Compound & Symmetry & System & Functional & Remark & Result & experimental value \\
\hline
RuCoNi$_{2}$Al$_{4}$ & R$\bar{3}$m, No. 166 & biaxial ε$_{∥}$ = -1.6%, (0001) plane & DFT (PBE) & - & net magnetization 0.14 μ_B/atom & - \\
Hf5CrN6 & P4/mmm & - & SCAN & - & net magnetization 0.22 μ_B/atom & - \\
Na$_{2}$LiNi$_{3}$O$_{6}$ & P$\bar{1}$, No. 2 & biaxial ε$_{∥}$ = -1.5%, (010) plane & DFT (PBEsol) & - & DOS within ~0.4 eV of E$_{F}$ 0.365 states/eV per atom; spin polarization around the Fermi energy 77.37 %; max. atomic spin moment m$_{s}$ 0.751 μ_B; E$_{strained}$ − E$_{unstrained}$ 2.937 meV per atom; direction-averaged in-plane stress σ$_{ip}$ (positive for tension) -3.312 GPa & - \\
As & Pm-3m & - & AM05 & doubtful & DOS within ~0.2 eV of E$_{F}$ 0.399 states/eV per atom & - \\
half-Heusler TiCoSb & - & at 6 GPa & r2SCAN meta-GGA & without LO-TO splitting & highest phonon wavenumber at q = 0 (without LO–TO splitting) 280 1/cm & TiCoSb (half-Heusler, F-43m) at ambient pressure: highest zone-centre phonon 264 cm⁻¹ (300 K, Raman spectroscopy) \\
PbCd$_{3}$Se$_{2}$Te$_{2}$ & Cm, No. 8 & - & DFT (PBEsol) & - & CBM effective mass 0.22 m₀ & - \\
ordered AlP$_{0.5}$As$_{0.5}$ & R3m, No. 160 & biaxial ε$_{∥}$ = -1.2%, (11$\bar{2}$0) plane & DFT (PBEsol) & - & lowest zone-center optical phonon frequency (negative if imaginary) 81.41 1/cm; relative permittivity ε$_{r}$ (electronic contribution, averaged over directions) 8.865 & - \\
Ni$_{3}$Zn$_{3}$GaSb & Amm2, No. 38 & at 4 GPa & DFT (PBEsol) & - & DOS within ~0.2 eV of E$_{F}$ 0.394 states/eV per atom & - \\